When LaMg2Si2 (No. 123) is calculated with DFT (r2SCAN), the bulk modulus is 69 GPa.

When cubic C(100) with a trigonal ZrS2(0001) overlayer, coincidence cell 4 is calculated with r2SCAN+rVV10 with HSE06 band edges, the conduction offset (film less substrate) is -3.90 eV.

We ran r2SCAN+rVV10 with HSE06 band edges on a PtS2/PtSe2 heterobilayer (remark: this method failed a lab check: barrier for holes) and found that its hole barrier from the lower sheet into the upper is 0.989 eV.

When tetragonal WO3(001)/orthorhombic TlF(100) is calculated with r2SCAN+rVV10, the work of separation is 0.245 J/m², the shortest distance across is 2.88 Å and the interface dipole is 0.606 eV.

We ran r2SCAN+rVV10 on rhombohedral BaSiF6(11-20)/rhombohedral BaTiF6(11-20) and found that its work of separation is 0.847 J/m², its shortest distance across is 2.72 Å and its interface dipole is -0.0905 eV.

We ran r2SCAN+rVV10 on cubic CoAl(110)/cubic SrTiO3(110) and found that its shortest distance across is 1.88 Å and its interface dipole is 1.05 eV.

We ran r2SCAN+rVV10 on Fm-3m LiBr(100) on I4/mmm Sr2TiO4(001) and found that its work of separation is 0.916 J/m², its shortest distance across is 2.01 Å and its interface dipole is 3.36 eV.

We ran r2SCAN+rVV10 with HSE06 band edges on γ-AgI(100) with a body-centered tetragonal In(001) overlayer (remark: this method failed a lab check: a barrier's change between two metals on one substrate) and found that its electron barrier is 1.27 eV and its hole barrier is 1.00 eV.

When PbSb2O6 (P-31m) is measured, the volume is 14.54 Å³/atom (diffraction). When rosiaite-type PbSb2O6 is calculated with DFT (r2SCAN), the volume is 14.7 Å³/atom.

We ran r2SCAN+rVV10 with HSE06 band edges on cubic BeS(110) with a hexagonal MoSe2(0001) overlayer, coincidence cell 2 and found that its valence offset (film less substrate) is 1.70 eV and its conduction offset (film less substrate) is -0.978 eV.

When P42/mnm CoGa3(111) on P63/mmc BN(0001) is calculated with r2SCAN+rVV10 with HSE06 band edges (remark: this method failed a lab check: a barrier's change between two metals on one substrate), the electron barrier is 2.96 eV and the hole barrier is 2.56 eV.

When P-3m1 MgI2(0001) on P63/mmc InSe(0001) is calculated with r2SCAN+rVV10, the work of separation is 0.228 J/m², the shortest distance across is 4.03 Å and the interface dipole is -0.163 eV.